Simulation summary

According to HSE, Hg substituting for Al in ScAlTa2O8 in P2/m (1 in 4) has a calculated max. energy gap near EF of 2.390 eV, a calculated energy gap between occupied and unoccupied states of 1.513 eV, a total spin moment per cell of 1 Bohr magnetons and a maximum spin magnetic moment on a single atom of 0.253 Bohr magnetons.
Experimentally, Mo3Se4 (R-3) has a band gap of 0 eV (Chevrel phase, a metal, no gap). According to LDA (VWN), Chevrel-phase Mo3Se4 has a calculated max. energy gap near EF of 0.978 eV and a calculated energy gap between occupied and unoccupied states of 0.000 eV.
At the r²SCAN level, TiZr2GeO8 in #12 shows a calculated max. energy gap near EF of 1.962 eV and a calculated energy gap between occupied and unoccupied states of 1.962 eV.
When undoped Sr2SnO4 (Cmce) is measured, the optical gap is 4.6 eV (roughly, at an unstated temperature, by optical absorption). At the HSE level, Pb substituting for Sn in Sr2SnO4 in P42/ncm (1 in 4) shows a calculated max. energy gap near EF of 3.744 eV and a calculated energy gap between occupied and unoccupied states of 3.744 eV.
At the SCAN+rVV10 level, SnGe9Si2 in P-4m2 shows a calculated max. energy gap near EF of 0.206 eV and a calculated energy gap between occupied and unoccupied states of 0.206 eV.
At the HSE level, Ag3Na2KP2 in #166 shows a calculated max. energy gap near EF of 1.191 eV and a calculated energy gap between occupied and unoccupied states of 1.191 eV.
At the r²SCAN+D3(BJ)-ATM+SOC level, Sn substituting for In (site 1 of 4) in In4Te2SeS in R3m (1 in 16) shows a calculated max. energy gap near EF of 0.271 eV and a calculated energy gap between occupied and unoccupied states of 0.000 eV.
At the DFT-LDA level, Hg_Au (next to 2 Br) in Au4FBr3 in #35 (sublattice concentration 1/16) shows a calculated max. energy gap near EF of 0.547 eV and a calculated energy gap between occupied and unoccupied states of 0.000 eV.
At the evGW0@r²SCAN level, HfGe2Si3N8 in #166 shows a calculated max. energy gap near EF of 2.401 eV and a calculated energy gap between occupied and unoccupied states of 2.401 eV.
According to HSE, Al2InP2Sb in #8 has a calculated max. energy gap near EF of 1.741 eV and a calculated energy gap between occupied and unoccupied states of 1.741 eV.
According to r²SCAN+rVV10, Mg_Au in AuNaO2 in #63 (sublattice concentration 1/8) has a calculated max. energy gap near EF of 1.382 eV and a calculated energy gap between occupied and unoccupied states of 0.000 eV.
According to HSE, a freestanding sheet of CuC4N2H4Cl2 has a calculated max. energy gap near EF of 3.093 eV, a calculated energy gap between occupied and unoccupied states of 3.093 eV and a maximum spin magnetic moment on a single atom of 0.687 Bohr magnetons.
At the DD-r²SCANH level, P substituting for Se (6-fold site) in Ca2Al2Se5 in P-3m1 (1 in 20) (remark: doubtful: the k-mesh, or the interpolation on it, may be too coarse) shows a calculated max. energy gap near EF of 1.425 eV, a total spin moment per cell of 0.000 Bohr magnetons and a maximum spin magnetic moment on a single atom of 0.000 Bohr magnetons.
According to HSE, AlGa2B2As5 in #160 has a calculated max. energy gap near EF of 0.921 eV and a calculated energy gap between occupied and unoccupied states of 0.921 eV.
According to DD-PBE0, Si substituting for Se (site 1 of 3) in Ag3PSe4 in Pmn21 (6.25% Si) has a calculated max. energy gap near EF of 0.904 eV and a calculated energy gap between occupied and unoccupied states of 0.904 eV.
As measured, undoped AgAlO2 (3-layer polytype, R-3m) has a band gap of 3.2 eV (powder, diffuse reflectance). According to HSE, Mo substituting for Al in delafossite AgAlO2 in R-3m (1 in 7) has a calculated max. energy gap near EF of 1.372 eV, a calculated energy gap between occupied and unoccupied states of 1.372 eV and a total spin moment per cell of 3 Bohr magnetons.